trigonal Sn2SbGaTe5 (space group #156)
functional: rVV10
mean atomic volume: 32.3 Å3/atom

TiHfCN (space group R3m), neutral N-on-C antisite, 28-atom cell
functional: DFT-PBEsol
mean density of states in a window of roughly ±0.4 eV centred on EF: 0.299 states/eV per atom

hexagonal ZnMgSe2 (space group #186)
functional: DFT-PBE
calculated lowest direct bandgap: 1.555 eV

CoNi (space group R-3m), (10-10) surface, 4.2 Å film
functional: MEAM (force field)
γ_surf: 1.95 J/m^2

orthorhombic CuSr2O3 (space group #71), (100)-oriented surface, 5.3 Å thick film
functional: DFT-PBE
γ_surf: 1.48 J/m^2

monoclinic WMoS4 (space group #8), 2D sheet, 3L
functional: PBE+D3(BJ)
calculated lowest direct bandgap: 1.574 eV
experimental value: bulk Mo0.5W0.5S2 (alloy, P63/mmc): smallest direct gap = 1.86 eV (300 K, A exciton transition energy, exciton binding not added)

monoclinic GaAlAs2 (space group #8), (010)-oriented surface, 9.9 Å thick film
functional: rSCAN
electron affinity (EA): 3.90 eV

TaWMoP3 (space group P3m1), neutral P vacancy (next to 3 Mo and 3 Ta), 24-atom cell
functional: DFT-PBE
mean density of states in a window of roughly ±0.4 eV centred on EF: 0.522 states/eV per atom

hexagonal CaNa4CS (space group #187)
functional: DFT (LDA)
mean density of states in a window of roughly ±0.4 eV centred on EF: 0.148 states/eV per atom

CsCl-type AlSc, (110)-oriented surface, 7.1 Å thick film
functional: WC
remark: doubtful: it includes the strain energy of another functional's geometry
γ_surf: 1.50 J/m^2

orthorhombic NbTiSi4 (space group #51), (100)-oriented surface, 7.1 Å thick film
functional: DFT-PBEsol
γ_surf: 1.73 J/m^2

tetragonal In2Ca4N (space group #141), neutral interstitial C atom, 28-atom supercell, referenced to the pure elements
functional: PET-OMat-S (machine-learned potential)
formation enthalpy: 1.77 eV

trigonal TaHf2C3 (space group #164)
functional: DFT-PBEsol
calculated electronic band gap: 0.00 eV

ScGaN2 (space group R-3m)
functional: PET-OMAD-S (machine-learned potential)
formation enthalpy: -1.11 eV atom⁻¹

tetragonal Mg2SO (space group #123), (110)-oriented surface, 14.6 Å thick film
functional: PBE0@PBE
electron affinity (EA): 2.04 eV

PtCu4 (space group R-3m), (10-11) surface, 4.5 Å film
functional: DFT (r2SCAN)
remark: doubtful: it includes the strain energy of another functional's geometry
γ_surf: 1.78 J/m^2

WSeTe (space group P-3m1), sheet, 3 layers
functional: rVV10
remark: doubtful
electron affinity (EA): 4.25 eV

Pb2ZnO3 (space group P4mm)
functional: HSE03
calculated largest gap near EF: 2.293 eV
calculated occupied-unoccupied gap: 2.293 eV

CsCl-type KI
functional: DFT-PBE
mean atomic volume: 41.0 Å3/atom
experimental value: KI (Fm-3m): volume = 44.09 Å³/atom (diffraction)

tetragonal Cr2ThSi2 (space group #139), neutral interstitial H atom, simulation box of 25 atoms
functional: DFT (r2SCAN)
mean density of states in a window of roughly ±0.4 eV centred on EF: 0.481 states/eV per atom
total spin magnetic moment of the cell: 0.000 μ_B
maximum local spin moment: 2.716 μ_B

hexagonal Cu3Ge (space group #187), neutral interstitial O atom, 36-atom supercell, Cu-rich conditions
functional: DFT (r2SCAN)
remark: doubtful: it includes the strain energy of another functional's geometry
formation enthalpy: -0.85 eV

monoclinic MgGeO3 (space group #12)
functional: DFT-PBE
minimum distance between any two atoms: 1.777 Å

rhombohedral Zn4MgO5 (space group #166), neutral vacant O site (site 1 of 3), 40-atom supercell, referenced to the pure elements
functional: PBEsol+D3(BJ)
remark: doubtful: it includes the strain energy of another functional's geometry
formation enthalpy: 5.43 eV

trigonal Sn2SSe3 (space group #164), 2D sheet, 2L
functional: RPBE+D3
calculated lowest direct bandgap: 0.900 eV